First-principles data

NiPSe [P3m1], keeping the NiPTe lattice / r²SCAN+rVV10 / calculated band gap Eg: 0.00 eV
YCd2SbO6 [R3], +1.5% shear deformation between [0001] and [11-20] / mBJ / calculated band gap Eg: 3.88 eV
AsTe2 [C2/m] / PBEsol+D3(BJ) / calculated band gap Eg: 0.00 eV
YCuZn [C2/m] / HSEsol / calculated band gap Eg: 0.00 eV
Cd2MnI2Cl4 [C2/m] / DSH / calculated band gap Eg: 4.73 eV
MgCd2HgTe4 [P-42m], at 3 GPa / HSE06 hybrid DFT / calculated band gap Eg: 1.64 eV
monoclinic tungsten diphosphide, ε_biax = +3% in the (100) plane, all other strains zero / r²SCAN+SOC / calculated band gap Eg: 0.00 eV; vs observed: unstrained WP2 (Cmc21): band gap = 0 eV (a metal, no gap)
MgZr3Pt2CuAl2 [Amm2] / HSEsol / calculated band gap Eg: 0.00 eV
BaBe2As2 [I4/mmm] / r²SCANh / calculated band gap Eg: 0.86 eV
KMgP [P4/nmm] / M05 / calculated band gap Eg: 3.46 eV
magnetite (iron(II,III) oxide), +3% strain along [001], no Poisson relaxation / DFT (PBEsol) / calculated band gap Eg: 0.00 eV
La2YSnN [P4/mmm] / vdW-DF / calculated band gap Eg: 0.00 eV
ordered Ge0.25Sn0.625Si0.125 [Cmm2], +1.5% (001) biaxial strain / DFT (PBEsol) / calculated band gap Eg: 0.00 eV
Ti2Pd [P4/nmm] / r²SCAN+D3(BJ)-ATM+SOC / calculated band gap Eg: 0.00 eV
Mn2WCo3Pt3Ni3 [P-1] / DFT (PBEsol) / calculated band gap Eg: 0.00 eV
CuGa2AsS2 [I-4m2], -1% uniaxial strain along [100] / HSE06 hybrid DFT / calculated band gap Eg: 1.14 eV
Ge3SSe2 [C2/c] / HSE06 hybrid DFT / calculated band gap Eg: 0.16 eV
CaCu2GaGe [I4mm] / SG4 / calculated band gap Eg: 0.00 eV
Mg2ZnO3 [I4/mmm], -2.4% uniaxial strain along [110] / GW (G₀W₀@r²SCAN) / calculated band gap Eg: 4.80 eV
MgSiSb2 [I-42d] / DFT (PBEsol) / calculated band gap Eg: 0.87 eV
SrCa3O4 [Pm-3m], +1% biaxial strain in the (001) plane / DFT-LDA / calculated band gap Eg: 3.13 eV
SrCa2As2 [P-3m1], keeping the SrCa2P2 lattice / HSE06 hybrid DFT / calculated band gap Eg: 2.19 eV
Te2Se [R3m] / rev-vdW-DF2 / calculated band gap Eg: 0.38 eV
K3Ag3P2 [R-3m] / HSE06 hybrid DFT / calculated band gap Eg: 1.84 eV
Na2BiH [I4mm] / HSE06 hybrid DFT / calculated band gap Eg: 1.00 eV
Ta4Pd5Pt [Cmmm] / r²SCAN+SOC / calculated band gap Eg: 0.00 eV
TiMnRhGe [F-43m], -0.8% biaxial strain in the (001) plane / LAK / calculated band gap Eg: 0.46 eV
MgSnPAs [Cc] / HSE06 hybrid DFT / calculated band gap Eg: 1.65 eV
In4NPAs2 [P3m1] / HSE06 hybrid DFT / calculated band gap Eg: 0.00 eV
Sn5SSe3Te [R3m] / HSE06 hybrid DFT / calculated band gap Eg: 0.32 eV
copper nitride [Pm-3m], +0.8% (110) biaxial strain / HSE06 hybrid DFT / calculated band gap Eg: 0.95 eV; vs observed: unstrained Cu3N (Pm-3m): band gap = 1.75 eV
CuAg3Ge2Se2Te4 [P1] / r2SCAN meta-GGA / calculated band gap Eg: 0.15 eV